DFT results

When orthorhombic tridymite (silica) (space group C2221) is calculated with PBEsol, the volume per atom is 15.3 Å^3/atom. In experiments on SiO2 (C2221), the volume is 15.08 Å³/atom (diffraction).
When hexagonal ordered Ge0.5Si0.5O2 (space group P63) is calculated with PBE, the volume per atom is 16.9 Å^3/atom.
We ran LDA on spinel CdCr2O4 (space group Fd-3m) (no spin) and found that its computed E_gap is 0.00 eV.
We ran r2SCAN on BaSrZrNbO6 (space group F-43m) and found that its DOS near EF (about ±0.2 eV) is 0.217 states/eV per atom.